| crystal | space group | system | functional | remark | result | measured |
|---|---|---|---|---|---|---|
| InGaP2 | No. 156 | - | DFT-PBE | - | lattice constant a 4.053 Å; c 19.92 Å | - |
| CdTe | C2 | under -1.5% of biaxial strain in the (10-10) plane | DFT-PBE | doubtful | lattice constant a 8.182 Å | - |
| hexagonal lanthana | No. 164 | Ce_La center, 1 in 12 | DFT-PBEsol | - | lattice constant a 3.903 Å; c 6.035 Å; mean dopant–neighbour distance over the 7 closest atoms 2.470 Å; relative change in volume per atom -0.504 % | - |
| ReSTe | No. 216 | - | DFT-PBEsol | - | lattice constant a 10.03 Å; crystallographic density Dx 9.117 g cm⁻³; mean nearest-neighbour distance 2.483 Å; shortest interatomic distance 2.329 Å | a = 10.044 Å (296 K, diffraction) |
| beta-indium monoselenide | - | - | PBE+D3(BJ) | - | lattice constant a 4.031 Å; c 16.88 Å | a = 4.005, c = 16.64 Å |
| MgZn5O6 | No. 156 | - | DFT (r2SCAN) | - | lattice constant a 3.247 Å; c 15.59 Å | - |
| Ru2FeSi | Fm-3m | - | DFT-PBE | - | lattice constant a 5.903 Å; crystallographic density Dx 9.237 g cm⁻³; mean nearest-neighbour distance 2.556 Å; shortest interatomic distance 2.556 Å | - |
| vanadium diselenide (VSe2) | No. 164 | As_Se center, 1 in 18 | PBE+D3(BJ) | - | lattice constant a 3.297 Å; c 5.898 Å; mean dopant–neighbour distance over the 3 closest atoms 2.497 Å; relative change in volume per atom -1.404 % | - |
| Ir6Pt | No. 71 | - | DFT-PBEsol | - | lattice constant a 2.718 Å; b lattice parameter 3.837 Å; c 19.04 Å | - |
| Cd3ZnS4 | No. 1 | - | DFT (LDA) | - | lattice constant a 3.974 Å; b lattice parameter 6.921 Å; c 6.928 Å | - |
| In3AlGa2N6 | No. 157 | - | DFT (LDA) | - | lattice constant a 5.734 Å; c 5.443 Å | - |
| Sc2GaAlN4 | No. 123 | - | DFT-PBEsol | - | lattice constant a 3.057 Å; c 8.705 Å; crystallographic density Dx 4.952 g cm⁻³; mean nearest-neighbour distance 2.135 Å; shortest interatomic distance 2.103 Å | - |
| Pt3Ni4Ge3Si | No. 156 | Sb_Ge center (next to 3 Ni and 3 Pt), 16.7% Sb | DFT (r2SCAN) | - | lattice constant a 3.879 Å; c 12.39 Å; mean dopant–neighbour distance over the 6 closest atoms 2.634 Å; relative change in volume per atom 3.164 % | - |
| Tl3VSe4 | I-43m | I substituting for Se, 1 in 16 | DFT-PBEsol | - | lattice constant a 7.705 Å; avg. dopant–NN distance 2.575 Å; relative change in volume per atom 1.843 % | - |
| PtPdSi2 | No. 26 | As_Si center (next to 4 Pd, 2 Pt and 2 Si), under +2.4% of biaxial strain in the (010) plane (on the ordered crystal's own axes), 25% As | DFT-PBEsol | - | lattice constant a 3.616 Å; b lattice parameter 5.990 Å; c 5.680 Å; mean dopant–neighbour distance over the 8 closest atoms 2.679 Å; relative change in volume per atom 2.140 % | - |
| NiCo2S4 | I41/amd | Pt substituting for Co, 1 in 8 | DFT-PBEsol | - | lattice constant a 6.551 Å; c 9.276 Å; mean dopant–neighbour distance over the 6 closest atoms 2.349 Å; relative change in volume per atom 2.376 % | - |